Calculated properties

[MACE-MPA-0 (machine-learned potential)] FeMnBr4, nanosheet, uniaxially strained in-plane by +4%, normal to a shortest lattice vector: strain energy = 5.372 meV atom⁻¹, uniaxial membrane stress (negative in compression) = 0.983 N/m
[MACE-MPA-0 (machine-learned potential)] AlN (Fm-3m), under +3.6% shear between [001] and [110]: strain energy = 9.809 meV atom⁻¹, shearing stress = 10.54 GPa
[DFT-r2SCAN] Sn2K2Si2O7 (P-3m1): theoretical band gap = 3.0 eV
[PET-OMat-S (machine-learned potential)] NbSi3C2Ge2 (Amm2) (remark: doubtful: it relaxed to a cell whose proportions differ from the given one's by over 8%; without LO-TO splitting): highest Γ-point phonon frequency = 793 cm⁻¹
[DFT-PBE] BiSbS3, nanosheet, biaxially strained in plane by +2.4%: theoretical smallest direct gap = 1.189 eV
[DFT-r2SCAN] ordered GaSe0.5S0.5, nanosheet, biaxially strained in plane by +1% (remark: doubtful): orientationally averaged effective hole mass (harmonic average) = 2.741 m_0
[DFT-r2SCAN] Ta4C3N (Pm-3m): speed of sound (longitudinal, polycrystalline) = 6.599 km s⁻¹, vt (polycrystal) = 3.867 km s⁻¹, Debye temperature (elastic) = 573.5 K
[MACE-MPA-0 (machine-learned potential)] NiPt3GeSi3 (Pm), ε_biax = +1.6% in the (001) plane, all other strains zero: strain energy = 8.255 meV atom⁻¹, mean biaxial stress (tension positive) = 5.278 GPa
[PBE+D3(BJ)] trigonal Se, -2.25% uniaxial deformation along [11-20]: orientationally averaged effective hole mass (harmonic average) = 0.232 m_0, strain energy = 1.037 meV atom⁻¹, uniaxial tensile stress (negative in compression) = -0.591 GPa [lab value: unstrained Se (trigonal, P3121): hole mass 1.4 m_e (density-of-states)]
[DFT (LDA)] ordered ZrS0.4Se1.6 (P-3m1) (remark: doubtful: the gap is so narrow that the bands may be crossed or inverted): theoretical band gap = 0.0 eV
[PET-OMat-S (machine-learned potential)] NiPtIr2Si4 (Pm): softest optical mode frequency at q = 0 (negative if unstable) = 75.13 cm⁻¹
[SCAN] ScLaO3 (R-3c): theoretical band gap = 4.7 eV [lab value: ScLaO3 (Pnma): band gap 6.0 eV (onset of optical conductivity)]
[DFT (LDA)] MnSnBi (Fmmm), -0.75% biaxial strain in the (010) plane: total magnetic moment per atom = 1.0 μB/atom
[r²SCAN+D3(BJ)] Tl2Ba (P63/mmc): theoretical band gap = 0.0 eV
[LAK] TiZr2MoSi8 (Amm2): D(E) averaged from about 0.4 eV below to about 0.4 eV above EF = 0.399 states/eV per atom
[DFT-PBEsol] W3VGe2Si6 (Cm), +2% isotropic strain within the (100) plane: volume = 14 Å³ per atom
[DFT-PBE] half-Heusler SnAuMg (remark: without LO-TO splitting): highest Γ-point phonon frequency = 195 cm⁻¹
[DFT-PBEsol] GaScO3 (R-3) (remark: without LO-TO splitting): highest Γ-point phonon frequency = 658 cm⁻¹
[DFT (LDA)] AlYSc2N4 (Cm), in the unit cell of Sc2InAlN4 (remark: doubtful: the gap is so narrow that the bands may be crossed or inverted): theoretical band gap = 0.1 eV
[DFT-r2SCAN] Sn3Cu2Ag10Sb (Pm), -0.8% uniaxial deformation along [010]: volume = 18 Å³ per atom
[DFT (LDA)] SnC (P63mc), +1% isotropic strain within the (0001) plane: orientationally averaged effective hole mass (harmonic average) = 0.245 m_0
[PET-MAD-S 1.6+D3(BJ) (machine-learned potential)] Ti2SrBaO6 (P4mm), +0.8% uniaxial deformation along [110]: strain energy = 0.690 meV atom⁻¹, uniaxial tensile stress (negative in compression) = 2.230 GPa
[RPBE] ordered HgS0.6Te0.4 (I4/mmm): D(E) averaged from about 0.2 eV below to about 0.2 eV above EF = 0.386 states/eV per atom
[PBE+D3(BJ)] PtVSe4 (C2/m), -1.6% isotropic strain within the (100) plane: volume = 20 Å³ per atom
[DFT-PBE] Pd3Ca2Ba2CdO8 (P4/mmm): D(E) averaged from about 0.4 eV below to about 0.4 eV above EF = 0.259 states/eV per atom
[MACE-MPA-0+D3(BJ) (machine-learned potential)] TaLuO4 (P2/c): volume = 12 Å³ per atom [lab value: volume 11.92 Å³/atom (diffraction)]
[DFT-PBE] ordered Ge0.5Si0.5O2 (I41md): enthalpy of formation = -2.0 eV atom⁻¹
[MACE-MPA-0 (machine-learned potential)] MoAs2 (C2/m): volume = 17 Å³ per atom [lab value: MoAs2 (C2): volume 16.77 Å³/atom (diffraction)]
[PBE+D3(BJ)] rock-salt ZnO (Fm-3m), -0.8% biaxial strain in the (001) plane: volume = 10 Å³ per atom [lab value: unstrained ZnO (P63mc): volume 11.90 Å³/atom (298 K, diffraction)]
[WC] NbTaRb2O6 (Fm-3m), in the unit cell of K2TaNbO6: theoretical smallest direct gap = 1.735 eV
[r²SCAN+D3(BJ)] Na4SeSO8 (F222) (remark: doubtful): orientationally averaged effective hole mass (harmonic average) = 4.669 m_0
[DFT-PBEsol] Al2GaInN4 (Cm): softest optical mode frequency at q = 0 (negative if unstable) = 121.7 cm⁻¹, orientationally averaged electronic relative permittivity εr,∞ = 5.626, orientationally averaged refractive index in the long-wavelength limit = 2.372